crystal; symmetry; system; experimental value; method; average volume per atom [Å³/atom]
2H-AlCuO2; P6_3/mmc, No. 194; +1% biaxial strain in the (10-10) plane; unstrained AlCuO2 (P63/mmc): volume = 9.99 Å³/atom (diffraction); rigid-ion Morse (force field); 10.0